Simulation summary

| Formula | Space group | Theory | Remark | Unit-cell parameter a [Å] | b lattice parameter [Å] | Unit-cell edge length c [Å] | ρ [g/cc] | Average nearest-neighbor distance ⟨d$_{NN}$⟩ [Å] | Average nearest-neighbor distance around Mn (CN = 6) [Å] | measured |
|---|---|---|---|---|---|---|---|---|---|---|
| LiMnVO$_4$ | Cmcm | GGA-PBEsol | not the ground state | 5.711 | 8.540 | 6.264 | 3.844 | 1.799 | 2.117 | a = 5.764, b = 8.742, c = 6.363 Å (297 K, diffraction, on the paper's own axes) |